{"formula": "dibismuth tritelluride (Bi2Te3)", "case": "two-dimensional structure", "xc": "DFT-r2SCAN", "calculated smallest valence-to-conduction band gap at the same k-point [eV]": 1.629}
{"formula": "hafnium germanate (HfGeO4)", "sg": "No. 115", "xc": "MACE-MPA-0 (machine-learned potential)", "lowest optical-branch frequency at the BZ center (negative for an imaginary mode) [1/cm]": 36.80}
{"formula": "Sc2PbS4", "sg": "No. 62", "experimental value": "volume 21.40 Å³/atom (diffraction)", "xc": "PET-OMAD-S (machine-learned potential)", "V/N [Å3/atom]": 20.9}
{"formula": "CoPdSi2", "sg": "No. 123", "xc": "PET-OMat-S (machine-learned potential)", "V/N [Å3/atom]": 12.5}
{"formula": "CaMgSnO4", "sg": "No. 107", "xc": "DFT-PBEsol", "remark": "doubtful", "mh* (harmonic average over directions) [m_0]": 1.302}
{"formula": "Pd3Sn", "sg": "No. 187", "case": "+1.2% biaxial strain in the (0001) plane", "xc": "SevenNet-0 (machine-learned potential)", "energy relative to the unstrained structure [meV/atom]": 0.991, "mean in-plane stress σ∥ (positive = tensile) [GPa]": 0.714}
{"formula": "dhcp Al", "sg": "P63/mmc", "case": "+3% biaxial strain in the (0001) plane", "xc": "DFT-PBE", "lowest optical-branch frequency at the BZ center (negative for an imaginary mode) [1/cm]": 88.03}
{"formula": "Ga2AlP2As", "sg": "No. 156", "case": "on the lattice of In2AlP2As", "xc": "MACE-MPA-0+D3(BJ) (machine-learned potential)", "stiffness matrix element C44 [GPa]": 28.72, "Hill-averaged Poisson ratio": 0.150, "isotropic aggregate VP [km/s]": 4.846, "transverse elastic wave velocity in the polycrystal [km/s]": 3.110, "Debye temperature (elastic) [K]": 349.8}
{"formula": "alpha-quartz silicon(IV) oxide", "case": "+3% biaxial strain in the (0001) plane", "experimental value": "unstrained SiO2 (quartz, P3121): refractive index 1.54 (at 633 nm), size of the birefringence 0.009 (amethyst quartz); unstrained SiO2 (α-quartz, P3121): electronic permittivity 2.4", "xc": "PBEsol+D3(BJ)-ATM", "lowest optical-branch frequency at the BZ center (negative for an imaginary mode) [1/cm]": 113.2, "average high-frequency dielectric constant": 2.473, "long-wavelength refractive index n∞ averaged over polarisation directions": 1.573, "Δn (ne − no)": 0.000}
{"formula": "trigermanium tetranitride (Ge3N4)", "sg": "No. 159", "case": "-1.6% biaxial strain in the (0001) plane", "xc": "DFT-PBE", "conduction-band effective mass [m_0]": 0.25}
{"formula": "germanium(II) telluride (GeTe)", "case": "two-dimensional structure", "xc": "DFT-HSE06", "calculated smallest valence-to-conduction band gap at the same k-point [eV]": 1.164}
{"formula": "SnGeSi", "sg": "No. 8", "xc": "optB88-vdW", "calculated band-gap energy [eV]": 0.00}